With HSE06, we obtain for monoclinic BeCd3Te3S (space group Cm, #8) a calculated band gap of 1.84 eV.
With PET-OMat-S (machine-learned potential), we obtain for β-Si3N4 (space group P63/m) a volume of 10.6 Å³/atom. When Si3N4 (P63/m) is measured, the volume is 10.39 Å³/atom (150 K, diffraction).
With r²SCAN+D3(BJ), we obtain for hexagonal AlB2 (aluminum boride) (space group P6/mmm, #191) a density of states within about 0.4 eV of the Fermi level of 0.114 states/eV per atom, a Drude plasma energy (mean over directions) of 9.211 eV, a Drude plasma energy (in the basal plane) of 8.482 eV, a Drude plasma energy (along c) of 10.52 eV, a resistivity times mean free path, ρλ (mean over directions) of 9.142 10⁻¹⁶ Ω m² and a resistivity times mean free path, ρλ (in the basal plane) of 11.07 10⁻¹⁶ Ω m².
With HSE06, we obtain for tetragonal ordered MgS0.2Te0.8 (space group I-4, #82) (remark: without LO-TO splitting) a highest zone-center phonon frequency of 305 cm-1.
With PBEsol, we obtain for orthorhombic Zr4CN (space group Cmmm, #65) an elastic Debye temperature of 487.6 K.
Calculations on tetragonal Y2IrAgC (yttrium iridium silver carbide) (space group P4/mmm, #123) with r2SCAN yield a density of states within about 0.2 eV of the Fermi level of 0.285 states/eV per atom, a Drude plasma energy (mean over directions) of 3.943 eV, a Drude plasma energy (in the basal plane) of 3.813 eV, a Drude plasma energy (along c) of 4.192 eV, a resistivity times mean free path, ρλ (mean over directions) of 20.74 10⁻¹⁶ Ω m² and a resistivity times mean free path, ρλ (in the basal plane) of 22.59 10⁻¹⁶ Ω m².
Calculations on In2S3 (space group C2/m) with PET-OMat-S+D3(BJ) (machine-learned potential) yield a volume of 22.8 Å³/atom. In the lab, In2S3 (R-3c) shows a volume of 21.83 Å³/atom (diffraction).
Calculations on TaWCu2 (space group Pm) with r2SCAN yield a calculated band gap of 0.00 eV.
Calculations on tetragonal Au-Cu-In compound AuCuIn4 (space group P4/mmm, #123) (under biaxial strain of +1% in the (110) plane) with OFR2 yield a volume of 22.1 Å³/atom.
Calculations on monoclinic PtAlF6 (platinum aluminum fluoride) (space group C2/m, #12) with vdW-DF-cx yield a calculated band gap of 0.00 eV.
Calculations on BaCaGa4O8 (space group Imm2) with HISS yield a calculated smallest direct gap of 5.877 eV.
With PBEsol, we obtain for monoclinic NbAs2 (niobium arsenide) (space group C2/m, #12) (under biaxial strain of +3% in the (100) plane) an energy relative to the unstrained cell of 24.34 meV/atom and a mean in-plane stress, positive in tension of 6.998 GPa.
Calculations on monoclinic Au-Ag-Ni-In compound Au2AgNiIn2 (space group C2, #5) with r2SCAN yield a volume of 18.3 Å³/atom.
Calculations on orthorhombic Mo-Al compound MoAl2 (space group Cmmm, #65) (in the TaAl2 lattice) with LAK yield a calculated band gap of 0.00 eV. As measured, unstrained MoAl2 (phase not stated) has a band gap of 0 eV (metallic, no gap).
With PBEsol, we obtain for trigonal CoNiW2P4 (cobalt nickel tungsten phosphide) (space group P-3m1, #164) an elastic constant C33 of 427.3 GPa, an elastic constant C44 of 172.9 GPa, a Poisson's ratio (Hill average) of 0.259, a longitudinal speed of sound in a polycrystal of 6.464 km/s, a transverse speed of sound in a polycrystal of 3.686 km/s and an elastic Debye temperature of 518.5 K.
Calculations on 2H-SnS2 (space group P-3m1) with rev-vdW-DF2 yield a volume of 23.0 Å³/atom.
Calculations on orthorhombic F (space group Fmmm, #69) (under an applied pressure of 3 GPa) with HSE06+D3 (remark: doubtful: two programs disagree under rVV10) yield a lattice constant a of 2.976 Å, a lattice constant b of 4.869 Å, a lattice constant c of 6.925 Å, a density of 2.515 g/cm³, a mean distance to the nearest neighbour of 1.387 Å and a shortest distance from F to its first shell of neighbours of 1.387 Å. Experiment gives F2 (solid) at ambient pressure a density of 1.9 g/cm³.
With PET-OMat-S (machine-learned potential), we obtain for beta1-Cu3Al (space group Fm-3m) (-0.75% uniaxial strain along [111]) (remark: without LO-TO splitting) a highest zone-center phonon frequency of 295 cm-1.
With PET-OMAD-S (machine-learned potential), we obtain for tetragonal SrAgSCl (space group P4/nmm, #129) a lowest optical phonon at the zone centre (negative if imaginary) of 41.52 cm⁻¹.
Calculations on tetragonal Ca-Mg-Zn-Al compound CaMgZn2Al (space group I-4m2, #119) (+1.5% biaxial (001) strain at constant perpendicular cell length) with HSE06 yield a density of states within about 0.2 eV of the Fermi level of 0.406 states/eV per atom, an energy relative to the unstrained cell of 3.070 meV/atom and a mean in-plane stress, positive in tension of 1.485 GPa.
With PBE0+SOC, we obtain for orthorhombic YCuHfS4 (yttrium copper hafnium sulfide) (space group Imma, #74) (in the ScCuHfS4 lattice) a calculated smallest direct gap of 1.396 eV.
Calculations on tetragonal Sc-Ti-Rh compound Sc3TiRh2 (space group P4mm, #99) with r²SCAN+SOC yield a volume of 18.5 Å³/atom.
Calculations on rhombohedral GdGaO3 (gadolinium gallium oxide) (space group R3c, #161) with PBEsol yield a formation energy of -2.73 eV/atom.
Calculations on orthorhombic Rb2AuBr3Cl (space group Amm2, #38) with LDA yield a density of states within about 0.4 eV of the Fermi level of 0.281 states/eV per atom.